According to r2SCAN+rVV10, Cu1 La3 Se7 Si1 (space group P6_3) has a lattice thermal conductivity in its best direction at 300 K by the Boltzmann equation in r2SCAN of 2.18 W/(m K).

At the r2SCAN level, the Ca1 F6 Mg2 (10-1) surface (space group C2/m) shows a surface energy of 0.58 J/m².

According to Boltzmann equation in r2SCAN, Cd1 Cu2 Ge1 S3 Se1 (space group Cm) has a share of the lattice thermal conductivity that is tunnelling between modes at 300 K by the Boltzmann equation in r2SCAN of 2.54 %, a ratio of the best direction's lattice thermal conductivity to the worst's at 300 K by the Boltzmann equation in r2SCAN of 1.44, a lattice thermal conductivity in its worst direction at 300 K by the Boltzmann equation in r2SCAN of 3.32 W/(m K), a mean width of the phonons, as a share of their frequency, at 300 K by the Boltzmann equation in r2SCAN of 2.89 % and a mean lattice thermal conductivity at 300 K by the Boltzmann equation in r2SCAN of 4.20 W/(m K).

According to r2SCAN+rVV10, Cl1 O8 Pb2 Se2 V1 (space group P2_1) has a magnetic moment of 0.00 μB per atom.

At the r2SCAN+U level, Ca1 O12 P3 Ti1 V1 (space group R3c) shows a bulk modulus of 136 GPa.

At the r2SCAN level, the (110) surface of Sc2MoO6 (space group P42/mnm) shows a surface energy of 0.79 J/m².

At the r2SCAN level, Cu1 Fe2 Ge2 (space group Pnma) shows a magnetic moment of 0.00 μB per atom.

According to HSE06, beta-Al2TiO5 (space group Cmcm) (temperature: 300) has a lattice thermal conductivity in its best direction at 300 K by the Boltzmann equation in HSE06 of 12.59 W/(m K), a mean lattice thermal conductivity with one isotope of each element at 300 K by the Boltzmann equation in HSE06 of 11.46 W/(m K), a share of the heat-carrying phonons' scattering that is by four-phonon collisions at 300 K by the Boltzmann equation in HSE06 of 10.0 %, a free path beyond which half of the heat is carried at 300 K by the Boltzmann equation in HSE06 of 99.4 nm, a lattice thermal conductivity along b at 300 K by the Boltzmann equation in HSE06 of 12.59 W/(m K) and a lattice thermal conductivity along c at 300 K by the Boltzmann equation in HSE06 of 11.34 W/(m K). As measured, it has a thermal conductivity of 2 W/(m K) (tialite, ceramic, sintered at 1500 C, density only 2.9-3.0 g/cm3).

At the a learned potential, Reuss's bound at 300 K, on a structure that the potential relaxed and DFT didn't level, Ga2Si2O7 (space group C2/c) shows a Reuss bulk modulus at 300 K by a learned potential of 119.5 GPa.

At the HSE06 level, CaIn2O4 (space group Pnma) shows a calculated band gap of 3.53 eV. As measured, CaIn2O4 (Pnma) has a band gap of 3.88 eV (orthorhombic, powder, diffuse reflectance).

According to r2SCAN, Cd8 Na1 Pt4 (space group I4/mmm) has a shear modulus of 36 GPa and a Young's modulus of 96 GPa.

According to r2SCAN, B4 Ta1 Y1 (space group P6/mmm) has a density of 8.39 g/cm³, an energy above competing phases of -51 meV/atom, a cohesive energy of 6.93 eV/atom and a states at Fermi level of 0.15 per eV per atom.

At the r2SCAN level, B2 OsSi shows a root-mean-square Fermi velocity of 11.81 10⁵ m/s, a plasma frequency along a of 6.18 eV, a plasma frequency along b of 6.18 eV and a plasma frequency along c of 6.18 eV.

At the r2SCAN level, SmCoO3 (space group Pnma) (remark: 4f moments left out) shows a magnetic moment of 0.00 μB per atom.

At the r2SCAN level, the As1 O5 Sb1 (001) surface (space group P2_12_12_1) shows an ionization energy of 8.61 eV.

According to r2SCAN+rVV10, KNaTiO3 (space group C2/c) has a shear modulus of 32 GPa and a Young's modulus of 83 GPa.

According to HSE06 with spin-orbit coupling, F6 H6 O2 Ti1 (space group P4_12_12) has an excess of the least direct gap over the band gap with spin-orbit coupling in HSE06 of 0.02 eV.

According to r2SCAN, the (20-1) surface of YScSiO5 (space group C2/c) has a surface energy of 1.17 J/m².

At the r2SCAN+rVV10 level, F5 Hg2 Si1 (space group Cm) shows a shear modulus of 6 GPa and a Young's modulus of 17 GPa.

According to B3LYP, Mg2CdTeSe2 (space group Cmc21) has a static dielectric constant of 8.3.

At the r2SCAN level, Nb3 O9 Sc1 (space group P2_1/m) shows a bulk modulus of 144 GPa.

According to r2SCAN, the Mo4 Nb3 W2 (01-11) surface (space group P-3m1) has a surface energy of 3.22 J/m².

At the AMSET without the carriers' screening of phonons (r2SCAN's bands fitted to HSE06's, with spin-orbit coupling) level, Ag2 Si1 Te4 Zn1 (space group I-42m) shows a Seebeck coefficient with 10¹⁹ electrons per cm³ at 900 K by AMSET of -324 μV/K and a rate at which polar phonons scatter electrons in the pure crystal at 900 K of 70.2 per ps.

According to HSE06, CsTe2O6 (space group R-3m) has a calculated band gap of 1.53 eV. As measured, CsTe2O6 (R-3m) has a band gap of 1.36 eV (powder, diffuse reflectance).

At the HSE06 level, Ba3MgTa2O9 (space group P63/mmc) shows a magnetic moment of 0.00 μB per atom.

At the r2SCAN level, Ni6Zn2C (space group Fm-3m) shows a volume of 10.5 Å³ per atom.

According to strained cells' levels (r2SCAN, without spin-orbit coupling), Cu2InGaSeS3 (space group P1) has a holes' deformation potential of 1.7 eV.

At the r2SCAN level, double perovskite Sr2AlTaO6 (space group Fm-3m) shows a formation energy of -3.38 eV per atom.

At the HSE06 level, Al4 Cd1 S1 Sb4 (space group R3m) shows a formation energy of -0.40 eV per atom.

According to HSE06, Mg2 O3 Zn1 (space group P-3m1) has a calculated least direct gap of 5.08 eV.

According to r2SCAN, Li2CeAs2 (space group P-3m1) has a volume of 21.5 Å³ per atom.

According to a Pourbaix diagram (r2SCAN, with tabulated energies of ions and oxides), L21 Ni2NbGa (pH: 7) has a driving force to decompose in water at pH 7 and 1.23 V of 4.47 eV per atom, a share of its atoms other than O and H that dissolve or leave as gas at pH 7 and 1.23 V of 25 % and a volume of the solids with oxygen that it turns into at pH 7 and 1.23 V, over its own of 1.6.